First-principles data

[PET-OMAD-S (machine-learned potential)] Ba1 Cu2 Si1 (P6₃/mmc): heat of formation = -0.26 eV/atom
[r2SCAN+rVV10] NiTa2Cl12 (P-1), -3.6% uniaxial strain along [100], other dimensions held (remark: doubtful): hole effective mass (harmonic mean over directions) = 3.591 m₀
[EAM (force field)] Au (Fm3̄m), (111) in-plane biaxial strain of -0.75%: volume = 16.9 Å³/atom [observed: unstrained Au (Fm-3m): volume 16.88 Å³/atom (293 K, diffraction)]
[rev-vdW-DF2] S5 Te3 V2 W2 (P3m1): volume = 20.2 Å³/atom